First-principles data

Br2Cl2Cs2Sr in I4/mmm by DFT-HSE06 → theoretical bandgap energy 5.75 eV
C4H3CuI2N2 in P2_12_12_1 by DFT-HSE06 → theoretical bandgap energy 2.03 eV
AgBi3O2(PO4)2 in P1 by DFT-HSE06 → theoretical bandgap energy 3.72 eV
Li3TaO4 (lithium orthotantalate) in C2/m by DFT-HSE06 → theoretical bandgap energy 4.20 eV [measured: Li3TaO4 (alloy, Fm-3m): band gap = 4.65 eV]
defect stannite ZnGa2Se4 in I-42m by DFT-HSE06 → theoretical bandgap energy 2.09 eV [measured: band gap = 2.32 eV (defective stannite, single crystal, 298 K, optical absorption)]
ordered NaBr0.75Cl0.25 in Pm-3m by r2SCAN+rVV10 → theoretical bandgap energy 5.19 eV
Au9Pd3Y in C2/m by DFT-HSE06 → theoretical bandgap energy 0.00 eV
C2H7BaO8P in P2_1/c by DFT-HSE06 → theoretical bandgap energy 6.81 eV
Br9Cd2Rb3Sr in P-3m1 by r2SCAN+rVV10 → theoretical bandgap energy 2.81 eV
NpO6Sr2Ti in C2/m by DFT-HSE06 → theoretical bandgap energy 2.92 eV
As2CoCr in P-3m1 by DFT-r2SCAN → theoretical bandgap energy 0.00 eV
CsAcSiSe4 in P21/m by r2SCAN+rVV10 → theoretical bandgap energy 2.80 eV